Calculated properties

Sn₂Ge₂P₂IBr, atomically thin sheet by r²SCAN+D3(BJ) => calculated smallest direct gap 1.233 eV
dimagnesium silicate (Mg₂SiO₄) (#139), external pressure of 10 GPa by GLLB-SC => calculated smallest direct gap 8.126 eV [experiment: Mg2SiO4 (forsterite, Pnma) at ambient pressure: band gap = 8.7 eV (300 K, normal-incidence specular reflectance)]
Al₂SeS (#187), (0001) plane strained biaxially by +0.8% by revPBE+D3(BJ) => calculated smallest direct gap 2.224 eV
SnSi₃O₈ (#12) by WC => calculated smallest direct gap 3.319 eV
Sb₂SeTe₂, atomically thin sheet, uniaxial ε = +3% along the shortest lattice translation by HSE06@PBE => calculated smallest direct gap 1.150 eV
rutile TiO2 (P42/mnm), +3.6% biaxial strain in the (001) plane, other dimensions held by r²SCAN => calculated smallest direct gap 2.250 eV [experiment: unstrained TiO2 (rutile, P42/mnm): smallest direct gap = 3.2 eV]
zirconium(IV) silicate (ZrSiO₄) (#113) by r²SCAN+D3(BJ)-ATM => calculated smallest direct gap 3.248 eV
SiGe (#187), ε_[112̄0] = +1.6%, uniaxial by r²SCAN (remark: doubtful: the gap is so narrow that the bands may be crossed or inverted) => calculated smallest direct gap 0.253 eV
Be4TeO7 (F-43m), -1.5% biaxial strain in the (111) plane by r²SCAN => calculated smallest direct gap 2.309 eV
AuBiTe₂O₈ (#3) by GGA-PBEsol => calculated smallest direct gap 1.094 eV
anhydrous cadmium sulfate (CdSO₄) (#63) by HSE06@PBE => calculated smallest direct gap 5.543 eV
SnZnO2 (P4mm), at 6 GPa by HSE06@PBE => calculated smallest direct gap 1.834 eV
SnBiSbS4, sheet by HSE06@PBE => calculated smallest direct gap 1.241 eV
hexagonal Ge₂Bi₂Te₅ (#164), (0001) plane strained biaxially by -1.5% by HSE06@PBE => calculated smallest direct gap 1.044 eV
Mo2Se3Te (P3m1), +1% biaxial strain in the (0001) plane by LDA => calculated smallest direct gap 1.002 eV [experiment: Mo2Se3Te (alloy, P63/mmc): optical gap = 1.42 eV (1 layer, photoluminescence peak)]
GeSi₂C₃ (#156), at the lattice parameters of PbSi₂C₃ by GW (G0W0@PBE) => calculated smallest direct gap 3.695 eV
marcasite-type OsP2 (Pnnm), -0.8% uniaxial strain along [010] by GW (G0W0@PBE) => calculated smallest direct gap 1.022 eV
SnGeS3Se (P1), +3% biaxial strain in the (001) plane by HSE06@PBE => calculated smallest direct gap 2.916 eV
ScGaAlN3 (P3m1) by HSE => calculated smallest direct gap 3.302 eV
InGa₃Al₂P₂As₄ (#1), ε_[100] = -1%, uniaxial by HSE06@PBE => calculated smallest direct gap 1.823 eV
sodium indate (NaInO₂) (#166), external pressure of 10 GPa by HSE06@PBE => calculated smallest direct gap 3.854 eV [experiment: NaInO2 (R-3m): optical gap = 3.85 eV (from a Tauc plot, at an unstated temperature, by diffuse reflectance, on a powder)]
BiSbSeTe₂, atomically thin sheet by HSE06@PBE => calculated smallest direct gap 1.420 eV
Ba₂HfZrO₆ (#225), (001) plane strained biaxially by -3% by HSE06@PBE => calculated smallest direct gap 5.153 eV
ZrGe₂SiO₈ (#65) by r²SCAN => calculated smallest direct gap 2.820 eV
H₃AlSe₃ (#19) by HSE06@PBE => calculated smallest direct gap 2.501 eV
Na₆SnWO₈ (#3) by HSE => calculated smallest direct gap 4.165 eV
Li₂Mg₃F₈ (#166), at the lattice parameters of Li₂Mn₃F₈ by LDA+U => calculated smallest direct gap 6.162 eV
sodium metaniobate (NaNbO₃) (#160), +3.6% equibiaxial strain in (112̄0), other strain components zero by HSE06@PBE => calculated smallest direct gap 5.431 eV [experiment: unstrained NaNbO3 (Pbcm): smallest direct gap = 4.45 eV (295 K, spectroscopic ellipsometry)]
rhombohedral barium metatitanate (#160) by HSE => calculated smallest direct gap 4.539 eV [experiment: BaTiO3 (tetragonal, P4mm): smallest direct gap = 3.13 eV (single crystal, 298 K, from k^2 extrapolation, optical absorption edge)]
Ga₂S₂Te (#109) by PBE0@PBE => calculated smallest direct gap 3.741 eV
scheelite SrWO4 (I41/a), at 6 GPa by HSE => calculated smallest direct gap 5.842 eV
ZrHfO4 (Cmmm) by WC => calculated smallest direct gap 3.639 eV